* CoNi3Ge2Si2 in Pm, +1% [001] uniaxial strain: PBEsol cell volume per atom 12.4 Å3/atom
* Na3SbSeS3 in R3m: PBE cell volume per atom 24.8 Å3/atom
* cubic zinc telluride, biaxially strained by -1% in the (001) plane: PBEsol cell volume per atom 27.5 Å3/atom [lab value: unstrained ZnTe (F-43m): volume 28.08 Å³/atom (diffraction)]
* MgNiFe4O8 in R3m, -0.8% biaxial strain in the (0001) plane: PBEsol (remark: not the ground state; doubtful: the cells may be in different spin or electronic states, so their differences needn't come from the stated change) cell volume per atom 9.5 Å3/atom
* ZrGeTe in P4/nmm: rev-vdW-DF2 cell volume per atom 22.2 Å3/atom [lab value: volume 21.42 Å³/atom (diffraction)]
* LuAl3N4 (lutetium aluminum nitride) in P3m1: r2SCAN cell volume per atom 11.9 Å3/atom
* intermetallic CoCu3Al8 in C2: PBEsol cell volume per atom 14.2 Å3/atom
* ordered In0.5Ga0.5As in P3m1, biaxially strained by -0.75% in the (11-20) plane: r2SCAN cell volume per atom 25.3 Å3/atom